Computed values

Q: What does LDA give for Pb2SiC (#160)?
A: The formation energy is 0.84 eV per atom.

Task: estimate the PBEsol result for HfMoN2 (#187) (-1% equibiaxial strain in (0001)).
Answer: out-of-plane strain normal to (0001) 0.909 %

Task: estimate the PBEsol result for BaTaTe3 (#194) (under 4.5 GPa pressure).
Answer: relative change in volume ΔV/V_0 -7.822 %

Q: What does PBEsol give for α-cristobalite-like CO2 (-3.6% equibiaxial strain in (001)) (remark: without LO-TO splitting)?
A: The highest optical phonon frequency at Γ is 1256 cm^-1.
As measured, CO2 (alpha-CO2 (cubic), Pa-3) has a highest zone-centre phonon of 2344 cm⁻¹ (film, 65 K, infrared transmission spectroscopy).

Task: estimate the HSE06 result for an isolated sheet of MoO3 (isotropic in-plane strain of -1.5%).
Answer: E_vac − E_CBM 6.87 eV

Task: estimate the PBEsol result for GaSbP2 (Ima2).
Answer: calculated band gap 0.00 eV

Task: estimate the rev-vdW-DF2 result for W2Hf2SeTe7 (P3m1).
Answer: mean atomic volume 26.8 Å³/atom

Task: estimate the PBE result for LiAgMn2O4 (P2/m).
Answer: total magnetic moment per atom 0.99 μB/atom